Calculated properties

[DFT (PBEsol)] TaWMo2N2 (P21/m), uniaxially strained by +3% along [100]: electronic density of states near the Fermi level (within about 0.4 eV) = 0.331 states/eV per atom, axial stress under uniaxial loading (tensile positive) = 11.28 GPa
[DFT (PBE)] In3P2As (I-4m2) (remark: doubtful: the gap is so narrow that the bands may be crossed or inverted): calculated bandgap = 0.1 eV
[DFT-LDA] Ge2Ga2Te5 (R3m): V/N = 26 Å³/atom
[DFT (r2SCAN)] TiSnO (P3m1) (remark: doubtful: it includes the strain energy of another functional's geometry): ΔEf = -1.6 eV atom⁻¹
[PET-OMat-S (machine-learned potential)] InBAlAs3 (Cm): V/N = 22 Å³/atom
[DFT (PBEsol)] Ru3Pt (Imm2), +2.25% biaxial strain in (001), no Poisson relaxation: electronic density of states near the Fermi level (within about 0.2 eV) = 1.158 states/eV per atom, mean Fermi speed = 3.714 10⁵ m/s, energy difference ΔE with respect to the unstrained lattice = 31.96 meV/atom, avg. in-plane stress (+ = tension) = 15.72 GPa
[r2SCAN+rVV10] Mo3ReS5Se3 (P3m1), uniaxially strained by +2.4% along [11-20]: electronic density of states near the Fermi level (within about 0.4 eV) = 0.297 states/eV per atom
[HSE06@PBE] ordered GeS0.25Se0.75 (Pmc21), uniaxially strained by -2% along [100]: calculated bandgap = 1.3 eV; vs measured: GeS0.25Se0.75 (alloy, Pnma): band gap 1.27 eV (nanostructure, diffuse reflectance)